First-principles data

compound & space group & system & theory & volume per atom [Å³/atom] & experiment \\
\hline
MgGeO$_{3}$ ilmenite & - & under uniaxial strain of -0.5% in the [1$\bar{1}$00] direction & DFT-PBEsol & 9.8 & unstrained MgGeO3 (R-3): volume 9.67 Å³/atom (diffraction) \\
PbS & Amm2 & - & DFT-r2SCAN & 30.7 & PbS (Fm-3m): volume 25.91 Å³/atom (150 K, diffraction) \\
YSeCl & Pmmn & - & rev-vdW-DF2 & 28.5 & - \\
CaAu$_{5}$Pb$_{2}$ & Immm & - & DFT-r2SCAN & 23.4 & - \\
Ta3Ni2 & I4/mmm & - & MACE-MPA-0 (machine-learned potential) & 15.2 & - \\
AgCNTe & Pnnm & - & DFT-PBEsol & 25.1 & - \\
Sc$_{5}$Si$_{4}$ & C2/m & - & DFT-PBEsol & 18.3 & - \\
C6H4F4Br2N2 & P-1 & - & DFT (LDA) & 12.2 & - \\
Cu$_{3}$Cd$_{2}$AsO$_{6}$ & C2/m & - & MACE-MPA-0 (machine-learned potential) & 13.7 & - \\
Gd$_{2}$Cu$_{2}$S$_{5}$ & P4$_{2}$/m & - & DFT-HSE06 & 20.8 & - \\
AlCrRh4Ga2 & P4/mmm & - & DFT-HSE06 & 13.5 & - \\
Cd3MgS2Te2 & Pmm2 & - & BLYP+D3 & 29.2 & - \\